formula, space group, measured, method, volume [Å³/atom]
Sr2(OH)2BrCl, P3m1, -, r2SCAN, 19.4
C12H13ClN2O4, P-1, -, r²SCAN+rVV10, 9.2
ScRh3Sb2, C2/m, -, r2SCAN, 18.4
Rb2LiTlTe2, Ibam, -, r²SCAN+rVV10, 36.5
In4SnS4, Pa-3, -, r²SCAN+rVV10, 26.6
PdAu3Zn2, C2/m, -, r2SCAN, 16.4
HfPd12Sn3, P4/mmm, -, r2SCAN, 16.0
Ti2Mn3Si, P63/mmc, -, r2SCAN, 13.5
Cs3LaPm2Te6, C2/m, -, r²SCAN+rVV10, 41.3
Sr5Pu3O12, P-62m, -, r2SCAN, 15.7
SrMg9Pd2, I41/amd, -, r2SCAN, 22.3
La5P4O, I4, -, r²SCAN+rVV10, 25.8
ordered Sr0.75Ca0.25Mg, P4/mmm, -, r2SCAN, 35.5
CoRhAs, F-43m, CoRhAs (Pnma): volume = 12.99 Å³/atom (diffraction), r2SCAN, 14.4
Ca2HfS4, Pbam, -, r2SCAN, 22.6
Na2UCl6, P42/mnm, -, r²SCAN+U, 28.7
Li8CdTl3, Cm, -, r2SCAN, 18.8
La3Rh6Bi5, Pmmn, -, r2SCAN, 23.1
Fr2NbF6, C2/m, -, r2SCAN, 20.4
Cs4Ag3NpBr12, Im-3m, -, r²SCAN+U, 34.8
CuSn4, I4/mmm, -, r2SCAN, 24.9
C24H32N4O6, P-1, -, r²SCAN+rVV10, 8.2
Sr5Cu3, I4/mcm, -, r2SCAN, 33.0
AgZrCl5, C2/c, -, r²SCAN+rVV10, 25.3